{"compound": "CaY2MoO6", "space_group": "P1, No. 1", "method": "HSE06", "calculated smallest direct gap [eV]": 2.03}
{"compound": "Li4BeBr6", "space_group": "Cc, No. 9", "method": "HSE06", "calculated smallest direct gap [eV]": 6.05, "calculated band gap with SOC [eV]": 5.95}
{"compound": "C2H6Se2", "space_group": "Fdd2, No. 43", "method": "r2SCAN+rVV10", "calculated smallest direct gap [eV]": 2.29}
{"compound": "BaZrN2", "space_group": "P4/nmm, No. 129", "lab value": "smallest direct gap 1.99 eV (298 K, diffuse reflectance), band gap 1.97 eV (polycrystal, optical absorption edge)", "method": "GW (G0W0@r2SCAN)", "calculated smallest direct gap [eV]": 2.21, "spectral weight of the quasiparticle peak at the VBM": 0.75, "renormalisation factor Z at the conduction-band minimum": 0.79, "calculated band gap with SOC [eV]": 2.15, "calculated min. direct gap (incl. SOC) [eV]": 2.15}
{"compound": "HgAuSe", "space_group": "C2/m", "method": "HSE06", "calculated smallest direct gap [eV]": 0.87, "calculated band gap with SOC [eV]": 0.61, "calculated min. direct gap (incl. SOC) [eV]": 0.78}
{"compound": "NpOS", "space_group": "P4/nmm, No. 129", "method": "HSE06", "calculated smallest direct gap [eV]": 0.43}
{"compound": "Na2NiRh2S6", "space_group": "C2/m, No. 12", "method": "HSE06", "calculated smallest direct gap [eV]": 1.56, "calculated band gap with SOC [eV]": 1.38}
{"compound": "BaMnS2", "space_group": "Pnma, No. 62", "method": "HSE06", "calculated smallest direct gap [eV]": 2.82}
{"compound": "OsOCl4", "space_group": "P2_1/c, No. 14", "method": "HSE06", "calculated smallest direct gap [eV]": 2.39, "calculated band gap with SOC [eV]": 2.29, "calculated min. direct gap (incl. SOC) [eV]": 2.31}
{"compound": "calcium pyrotantalate", "space_group": "C2/m, No. 12", "method": "HSE06", "calculated smallest direct gap [eV]": 6.44, "calculated band gap with SOC [eV]": 6.24, "calculated min. direct gap (incl. SOC) [eV]": 6.38}
{"compound": "Sr2FeScAsO3", "space_group": "P4/nmm, No. 129", "method": "HSE06", "calculated smallest direct gap [eV]": 1.32}
{"compound": "CoMnS2", "space_group": "P-4m2, No. 115", "method": "HSE06", "calculated smallest direct gap [eV]": 2.46}
{"compound": "Sr4MnN4", "space_group": "Pnma, No. 62", "method": "HSE06", "calculated smallest direct gap [eV]": 1.86}
{"compound": "CaYAgTe3", "space_group": "C2/m, No. 12", "method": "HSE06", "calculated smallest direct gap [eV]": 1.10, "calculated band gap with SOC [eV]": 0.82, "calculated min. direct gap (incl. SOC) [eV]": 1.03}
{"compound": "ZnNiF4", "space_group": "Cmmm, No. 65", "method": "HSE06", "calculated smallest direct gap [eV]": 5.76}
{"compound": "CuMn2(PO4)2", "space_group": "P-1, No. 2", "method": "HSE06", "calculated smallest direct gap [eV]": 2.79}
{"compound": "AcRh(BO3)2", "space_group": "R-3", "method": "HSE06", "calculated smallest direct gap [eV]": 4.00, "calculated band gap with SOC [eV]": 3.78, "calculated min. direct gap (incl. SOC) [eV]": 3.98}
{"compound": "LiPF", "space_group": "P-3m1, No. 164", "method": "HSE06", "calculated smallest direct gap [eV]": 3.03, "calculated band gap with SOC [eV]": 2.74}
{"compound": "Ba5Sb2O10", "space_group": "Cmc2_1, No. 36", "method": "HSE06", "calculated smallest direct gap [eV]": 4.44, "calculated band gap with SOC [eV]": 4.35, "calculated min. direct gap (incl. SOC) [eV]": 4.44}
{"compound": "Li4NiOsO6", "space_group": "C2, No. 5", "method": "HSE06", "calculated smallest direct gap [eV]": 0.64}
{"compound": "C15H17AgN2O2S", "space_group": "P-1, No. 2", "method": "HSE06", "calculated smallest direct gap [eV]": 4.11, "calculated band gap with SOC [eV]": 3.99}
{"compound": "Na3In2CrO6", "space_group": "C2/m, No. 12", "method": "r2SCAN+U", "calculated smallest direct gap [eV]": 2.69}
{"compound": "Fr5AmO6", "space_group": "C2/m, No. 12", "method": "r2SCAN", "calculated smallest direct gap [eV]": 0.53, "calculated band gap with SOC [eV]": 1.22}
{"compound": "BaNiCo3O8", "space_group": "R-3m", "method": "HSE06", "calculated smallest direct gap [eV]": 1.18}
{"compound": "Ac4O4Se3", "space_group": "Amm2, No. 38", "method": "HSE06", "calculated smallest direct gap [eV]": 2.33, "calculated band gap with SOC [eV]": 2.26, "calculated min. direct gap (incl. SOC) [eV]": 2.30}
{"compound": "CsUVBr6", "space_group": "P312, No. 149", "method": "r2SCAN+U+rVV10", "calculated smallest direct gap [eV]": 1.55, "calculated band gap with SOC [eV]": 1.35}
{"compound": "Cs3Te2OF10", "space_group": "I4/mmm, No. 139", "method": "HSE06", "calculated smallest direct gap [eV]": 1.22, "calculated band gap with SOC [eV]": 1.11}
{"compound": "RbNaTeO4", "space_group": "P63", "method": "r2SCAN", "calculated smallest direct gap [eV]": 3.52, "calculated band gap with SOC [eV]": 3.45}
{"compound": "FeCr2TiO6", "space_group": "P1", "method": "HSE06", "calculated smallest direct gap [eV]": 2.19}
{"compound": "Sr2ZnRuO6", "space_group": "I4/m, No. 87", "method": "HSE06", "calculated smallest direct gap [eV]": 0.48}
{"compound": "NaGeSe2", "space_group": "P2/m, No. 10", "method": "HSE06", "calculated smallest direct gap [eV]": 1.11, "calculated band gap with SOC [eV]": 1.09}
{"compound": "K2Zr(AsO4)2", "space_group": "P-3", "method": "HSE06", "calculated smallest direct gap [eV]": 6.24, "calculated band gap with SOC [eV]": 6.20}